compound  symmetry  case  method  remark  volume [Å³ per atom]  measured
orthorhombic Li8BaSrB4O12  Cmmm, no. 65  -  PBE  -  11  -
trigonal cobalt aluminide  P3m1, no. 156  -  EAM (force field)  doubtful: it relaxed to a cell whose proportions differ from the given one's by over 8%  14  -
trigonal LaScAl2O6  P-3m1, no. 164  -  r2SCAN  -  12  -
trigonal Mo2S3Se  P-3m1, no. 164  -  GFN1-xTB (tight binding)  doubtful: it relaxed to a cell whose proportions differ from the given one's by over 8%  19  -
orthorhombic Sc2PBr2Cl  Pmmm, no. 47  -2% biaxial strain in the (010) plane  PET-OMat-S (machine-learned potential)  -  24  -
trigonal CdZnS2  P3m1, no. 156  -0.75% uniaxial strain along [1-100]  PET-MAD-S 1.6 (machine-learned potential)  -  22  -
HfVO4  P21/c  -  PBEsol  -  11  -
W3MoO12  I4mm  at 6 GPa  PBEsol  -  13  -
cubic SnSiO4  F-43m, no. 216  -  LDA  -  22  -
orthorhombic MnNi2Zn  Pmmm, no. 47  -  PBE  -  12  -
Pb2ZrSnO6  Amm2  -  r2SCAN  -  14  -
rutile hafnia  -  -  PBEsol  -  12  HfO2 (P21/c): volume = 11.53 Å³/atom (diffraction)